Simulation summary

We ran PBEsol on Hf3Nb3C2N4 in No. 12 (C2/m chemical order, 33% hetero-pairs) and found that its atomic volume is 11.1 Å³ per atom.

When Ba2Hf2P3Br3 in No. 187 is calculated with PET-OMat-S (machine-learned potential), the heat of formation is -1.23 eV atom⁻¹.

Experiment gives Al0.5In0.5N (alloy, wurtzite, P63mc) an optical gap of 2.56 eV (film, sputtered on sapphire, degenerate n-type 10^20-10^21 cm-3, Burstein-Moss shifted). We ran PBEsol on InAlN2 in No. 156 (using the InGaN2 cell parameters) and found that its calculated bandgap is 0.83 eV.

We ran PBEsol on Ti3VSi4 in No. 47 (uniaxially strained by -1.2% along [100]) (remark: doubtful) and found that its elastic strain energy is 0.942 meV atom⁻¹.

When InGaTe2 in No. 23 ((010)-plane biaxial strain: +2%) is calculated with PBEsol, the elastic strain energy is 3.812 meV atom⁻¹ and the average in-plane stress (tensile positive) is 1.028 GPa.

When TaW5Mo2 in Pm (+2% biaxial strain in the (010) plane) is calculated with PBEsol, the average DOS within approximately ±0.2 eV of the Fermi level is 0.435 states/eV per atom, the elastic strain energy is 18.52 meV atom⁻¹ and the average in-plane stress (tensile positive) is 9.135 GPa.

In the lab, Ag2SiO3 (orthorhombic, P212121) shows a density of 6070 kg/m³. When Ag2SiO3 in No. 59 is calculated with PBEsol, the mass density is 6.408 g/cm3, the average nearest-neighbor distance is 1.830 Å, the length of lattice vector a is 2.898 Å, the unit-cell parameter b is 10.71 Å, the lattice constant c is 4.874 Å and the average distance from the Si site to its 3 nearest neighbors is 1.648 Å.

When Ga4NP2Sb in P-4m2 is calculated with r2SCAN, the atomic volume is 19.5 Å³ per atom.

When WMoS2Se2 (alloy, P63/mmc) is measured, the optical gap is 1.74 eV (nanostructure, UV-Vis absorbance). When WMoS2Se2 in No. 156 is calculated with HSE06@PBE, the calculated bandgap is 1.09 eV.

When Pd4Au3Ag2In3 in No. 164 is calculated with PET-OMat-S (machine-learned potential), the atomic volume is 17.8 Å³ per atom.

Experiment gives NaBr (Fm-3m) a band gap of 7.7 eV (single crystal). When rock-salt NaBr is calculated with GW (G0W0 from PBE), the calculated bandgap is 6.43 eV.

When SnZr5N8 in No. 166 is calculated with GLLB-SC, the calculated minimum direct energy gap is 3.040 eV.

When NaCrP2S7 in No. 5 is calculated with rSCAN (remark: doubtful), the electron effective mass is 2.02 m₀.

We ran LDA on AuF in No. 225 and found that its calculated bandgap is 0.00 eV.

We ran MACE-MPA-0+D3(BJ) (machine-learned potential) on Cd4HgSe5 in Cm and found that its atomic volume is 29.1 Å³ per atom.

We ran PET-OMAD-S (machine-learned potential) on KNaAl2Te4 in No. 97 and found that its bulk elastic modulus is 22 GPa.

We ran PBEsol on Ta3Te4 in No. 12 and found that its average DOS within approximately ±0.2 eV of the Fermi level is 0.508 states/eV per atom.

When CdMnAsCl in No. 160 is calculated with PET-OMat-S (machine-learned potential) (remark: not the ground state), the heat of formation is -0.30 eV atom⁻¹.

When CSi7 in Amm2 (-0.5% uniaxial strain along [010]) is calculated with PBEsol, the longest C bond length in the first coordination shell is 2.115 Å and the mean ε_trans is 0.129 %.

When a 2D sheet of VSeTe (using the MoSeTe cell parameters) is calculated with PBE, the electron affinity χ is 5.04 eV.

We ran PBEsol on Cs2LiIrC6N6 in Fm-3m (+3.6% biaxial strain in the (001) plane, other dimensions held) (remark: doubtful) and found that its directionally averaged hole effective mass (harmonic mean) is 2.385 m₀.

When Cr2HfAlN4 in No. 10 is calculated with WC (remark: doubtful: it includes the strain energy of another functional's geometry), the heat of formation is -1.02 eV atom⁻¹.

When NiCu3 in No. 65 (under an applied pressure of 4.5 GPa) is calculated with r2SCAN, the atomic volume is 10.9 Å³ per atom.

We ran SevenNet-l3i5 (machine-learned potential) on Ta2TiCo9 in P-3m1 (-1.2% uniaxial strain along [0001]) and found that its elastic strain energy is 1.348 meV atom⁻¹ and its uniaxial stress σ (positive in tension) is -3.040 GPa.

We ran r2SCAN on Sr2HfRuO6 in No. 127 ((001)-plane biaxial strain: +2%) and found that its length of lattice vector a is 5.705 Å, its lattice constant c is 8.063 Å, its mass density is 6.971 g/cm3, its average nearest-neighbor distance is 2.142 Å, its minimum distance from Ru to its nearest neighbors is 1.989 Å and its longest Ru bond length in the first coordination shell is 2.019 Å.

When V4Co2O9F3 in No. 5 is calculated with r2SCAN, the net magnetic moment μ is 0.50 Bohr magnetons per atom.

We ran HSE06@PBE on a sheet of ZrNBr (+2% biaxial strain in its plane) and found that its calculated minimum direct energy gap is 2.931 eV.

In the lab, unstrained TiFe2 (P63/mmc) shows a volume of 12.89 Å³/atom (diffraction). We ran EAM (force field) on C14 TiFe2 (uniaxially strained by +2.4% along [0001]) and found that its atomic volume is 13.4 Å³ per atom.

Experimentally, unstrained NaHF2 (R-3m) has a highest zone-centre phonon of 1500 cm⁻¹ (A2u, HF2 asymmetric stretch, broad band, vibrational and neutron spectroscopy). When NaHF2 in No. 166 (uniaxially strained by -1.2% along [0001]) is calculated with MACE-MPA-0 (machine-learned potential) (remark: without LO-TO splitting), the highest phonon wavenumber at q = 0 (without LO–TO splitting) is 1586 cm^-1.

We ran revPBE on a 2D sheet of Al2SeS (in-plane ε_xx = ε_yy = +1.5%) and found that its electron effective mass is 0.49 m₀.

We ran r²SCAN+D3(BJ) on Al2PAs in No. 156 (uniaxially strained by +3% along [0001]) and found that its directionally averaged hole effective mass (harmonic mean) is 0.382 m₀.

When WSeTe in No. 186 ((0001)-plane biaxial strain: +0.75%) is calculated with PBE+D3(BJ) (remark: doubtful), the one-third of the trace of the high-frequency dielectric tensor is 15.09.